Computed values

According to PBEsol, FePtNi (space group P3m1) has a lattice parameter a of 2.642 angstrom and a c-axis lattice parameter of 6.250 angstrom. At the rev-vdW-DF2 level, TlI (space group Cmcm) shows a lattice parameter a of 4.595 angstrom, a b lattice parameter of 12.94 angstrom, a c-axis lattice parameter of 5.244 angstrom, a density ρ of 7.059 g cm⁻³, a ⟨dNN⟩ of 3.341 angstrom and a mean interlayer distance of 6.468 angstrom. When it is measured, a = 4.582, b = 12.92, c = 5.251 Å (diffraction, on the paper's own axes) and the density is 7.1 g/cm³ (298 K). At the PBE level, a magnesium substitutional on copper in CuHf₂Sb₃ (space group P4̄m2) (1-in-4 replacement) shows a lattice parameter a of 3.947 angstrom, a c-axis lattice parameter of 8.584 angstrom, a mean dopant-site bond length (CN = 8) of 2.972 angstrom and a volumetric strain based on volume per atom of 1.561 %. At the LDA level, a (111) slab of Au (~12 Å thick) shows a lattice parameter a of 2.866 angstrom, a ⟨dNN⟩ of 2.860 angstrom and a separation of the outermost nuclei along the surface normal of 9.358 angstrom. According to PBEsol, a tin substitutional on indium in Sc₃In₂N₅ (space group R3̄m) (1-in-6 replacement) has a lattice parameter a of 3.226 angstrom, a c-axis lattice parameter of 39.03 angstrom, a mean dopant-site bond length (CN = 6) of 2.237 angstrom and a volumetric strain based on volume per atom of -0.171 %. According to PBEsol, In₂TeS (space group Pmn2₁) has a lattice parameter a of 4.177 angstrom, a b lattice parameter of 11.11 angstrom, a c-axis lattice parameter of 4.634 angstrom, a density ρ of 6.016 g cm⁻³, a ⟨dNN⟩ of 2.667 angstrom and a minimum interatomic distance of 2.509 angstrom. According to PBEsol, a zinc substitutional on gallium in GaIn₃N₄ (space group P4̄3m) (1-in-4 replacement) has a lattice parameter a of 4.861 angstrom, a mean dopant-site bond length (CN = 4) of 2.043 angstrom and a volumetric strain based on volume per atom of 0.318 %. At the PBEsol level, a copper substitutional on magnesium in MgAl₂TiO₆ (space group P3̄m1) (1-in-4 replacement) shows a lattice parameter a of 3.000 angstrom, a c-axis lattice parameter of 13.70 angstrom, a mean dopant-site bond length (CN = 6) of 2.051 angstrom and a volumetric strain based on volume per atom of -2.045 %. At the LDA level, an arsenic substitutional on selenium (site 3 of 4) in a sheet of Ta₃CrSe₈ (1-in-24 replacement) shows a lattice parameter a of 3.398 angstrom, a b lattice parameter of 11.59 angstrom, a separation of the outermost nuclei along the surface normal of 3.352 angstrom, a mean dopant-site bond length (CN = 3) of 2.577 angstrom and a change in the in-plane area per atom of 0.099 %. According to r²SCAN, a tantalum substitutional on thorium in ThSc₃As₄ (space group Pm3̄m) (1-in-4 replacement) has a lattice parameter a of 5.602 angstrom, a mean dopant-site bond length (CN = 6) of 2.666 angstrom and a volumetric strain based on volume per atom of -4.069 %. According to rev-vdW-DF2, a manganese substitutional on lithium in LiOH (space group P4/nmm) (1-in-16 replacement) has a lattice parameter a of 3.543 angstrom, a c-axis lattice parameter of 4.361 angstrom, a mean dopant-site bond length (CN = 4) of 2.153 angstrom and a volumetric strain based on volume per atom of 2.917 %. At the PBE level, a tungsten substitutional on niobium in NbSb₂ (space group C2/m) (16.7% W doping) shows a lattice parameter a of 10.32 angstrom, a b lattice parameter of 3.672 angstrom, a c-axis lattice parameter of 8.358 angstrom, a mean dopant-site bond length (CN = 9) of 2.922 angstrom and a volumetric strain based on volume per atom of -0.871 %. According to PBE+D3(BJ), As substituting for Te in TaTe2 (space group P63/mmc) (1 in 16) (remark: doubtful: the cells may differ in a second way, such as a distortion that only some of them made, so their differences needn't come from the stated change) has a lattice parameter a of 3.631 angstrom, a c-axis lattice parameter of 12.97 angstrom and a volumetric strain based on volume per atom of -1.450 %. At the PBE level, Si₂CGe (space group P3m1) shows a lattice parameter a of 3.480 angstrom and a c-axis lattice parameter of 17.85 angstrom. At the r²SCAN level, B₂₃SiAs₄ (space group Cm) shows a lattice parameter a of 10.77 angstrom, a b lattice parameter of 6.154 angstrom and a c-axis lattice parameter of 8.793 angstrom. According to r²SCAN, orthorhombic FeTe₂ has a lattice parameter a of 5.246 angstrom, a b lattice parameter of 6.246 angstrom and a c-axis lattice parameter of 3.880 angstrom. Experimentally, it has a = 5.26 Å (ε, oP6, on the paper's own axes).